According to DFT (LDA), a neutral missing Rh atom in Ir3Rh (space group I4/mmm) (32-atom cell) has a density of states within about 0.4 eV of the Fermi level of 1.034 states/eV per atom.
At the DFT-PBEsol level, Ga3PAs2(100) surface (space group Imm2) (3.9 Å film) shows a surface energy of 0.6 J/m².
According to DFT (LDA), Na3In2CoO6(010) surface (space group C2/m) (9.4 Å film) has an ionization potential of 4.0 eV.
According to DFT (LDA), a freestanding sheet of WMoO6 (space group Pm) (2 layers) (remark: doubtful) has an electron affinity of 7.4 eV.
According to r2SCAN+rVV10, a freestanding sheet of CdI2-type NiO2 (1 layer) has an electron affinity of 6.9 eV.
According to DFT (LDA), MgV2O6(110) surface (space group C2/m) (12.7 Å film) has a mean distance to the nearest neighbour of 1.727 Å, a distance between the film's outermost nuclei of 11.65 Å and a shortest distance between two atoms of 1.626 Å.
At the DFT-PBE level, a freestanding sheet of W2S3Se (space group Cm) (2 layers) (remark: doubtful) shows an electron affinity of 3.7 eV.
At the rev-vdW-DF2+U level, Sn substituting for V in RbVF3 (space group Pm-3m) (1 in 8) shows a net spin moment of the cell of 3 μB and a largest spin moment on one atom of 2.735 μB.
According to DFT-PBEsol, Al replacing Hf (site 1 of 2) in Hf3SnO8 (space group Immm) (1 in 6) has a substitution energy of 4.8 eV.
At the DFT-PBEsol level, a neutral missing In atom (site 4 of 6) in In6GaP2As5 (space group Cm) (42-atom cell) (remark: doubtful: the moment doesn't fit the electron count, so bands are partly filled on this k-mesh) shows a net spin moment of the cell of 0.683 μB and a largest spin moment on one atom of 0.089 μB.
According to DFT (LDA), tetragonal GeO2(001) surface (4.3 Å film) has a calculated band gap of 0.7 eV. In experiments on bulk GeO2 (rutile, P42/mnm), the band gap is 4.68 eV (10 K, optical absorption).
At the DFT-PBEsol level, Mo3GeSi5 (space group Cm) shows a volume of 14 Å³ per atom.
At the PBE+D3(BJ) level, a freestanding sheet of Sn3GeSSe7 (space group Pm) (1 layer) shows an energy of formation of -0.2 eV per atom.
At the DFT-PBEsol level, B1 MgO(001) surface (12.5 Å film) shows an electron affinity of 1.2 eV. Experimentally, MgO (Fm-3m) has an electron affinity of 1 eV.
At the DFT-PBE level, the (010) surface of alpha-PbF2 (space group Pnma) (7.7 Å film) shows an ionization potential of 6.8 eV.
At the DFT-PBEsol level, Ga replacing Si (site 1 of 4) in SiO2 (space group P1) (1 in 8) shows a net spin moment of the cell of 1 μB and a largest spin moment on one atom of 0.213 μB.
At the PBE+D3(BJ) level, HfZrSe2Te2 (space group P3m1) shows a lattice constant a of 3.800 Å and a lattice constant c of 12.68 Å.
At the DFT-HSE06 level, the (100) surface of Rb2PtS2 (space group Immm) (7.4 Å film) shows a work function of 3.3 eV.
At the r2SCAN+D3(BJ)-ATM level, hexagonal LaCl3 (space group P63/m) shows a static permittivity of 9. When it is measured, the static permittivity is 8.45 (hexagonal, single crystal, in the basal plane, 293 K, IR reststrahlen reflection fit).
At the PET-OMat-S (machine-learned potential) level, Pb2SnGeCl8 (space group P2/m) shows an energy of formation of -1.2 eV per atom.
According to DFT-PBE, M'-YTaO4(010) surface (space group P2/c) (11.1 Å film) has an ionization potential of 7.5 eV.
At the PBE+D3(BJ) level, a neutral Se-on-S antisite (site 3 of 3) in WMoS3Se (space group P3m1) (24-atom cell, from the pure elements) shows a defect formation energy of 0.6 eV.
At the SCAN level, a neutral missing Ir atom in CaIrO3 (space group Cmcm) (30-atom cell, from the pure elements) (remark: doubtful: it includes the strain energy of another functional's geometry) shows a defect formation energy of 2.6 eV.
At the WC level, the (010) surface of CoCuGeSi (space group Pmn21) (11.3 Å film) shows a calculated band gap of 0.0 eV.
According to DFT (LDA), CdHgZnTe3 (space group Imm2) (remark: doubtful: it includes the strain energy of another functional's geometry) has an energy of formation of -0.3 eV per atom.
According to DFT-PBE, Ge3SSeTe(010) surface (space group Cm) (4.0 Å film) has a surface energy of 0.2 J/m².
At the PBE0@PBE level, the (11-20) surface of GaAl2P3 (space group P3m1) (5.8 Å film) shows a calculated band gap of 1.8 eV.
According to DFT-PBE, Cu2InAlO4(010) surface (space group C2/m) (4.6 Å film) has an electron affinity of 4.4 eV.
At the DFT-PBEsol level, As replacing Sn (site 2 of 4) in AgAuNi4Sn4 (space group Pm) (12.5% As) shows a density of states within about 0.4 eV of the Fermi level of 0.376 states/eV per atom.
According to HSE03, TiSiC2(11-20) surface (space group P3m1) (8.1 Å film) has an ionization potential of 4.6 eV.
According to DFT-PBEsol, a neutral Co vacancy in CoNiSi4 (space group R-3m) (24-atom cell) has a mean outward shift of the defect site's first shell of neighbours of -0.045 Å and a largest shift of a host atom of 0.122 Å.
According to DFT-PBE, LaIn3(111) surface (space group Pm-3m) (5.4 Å film) (remark: doubtful: it includes the strain energy of another functional's geometry) has a surface energy of 0.7 J/m².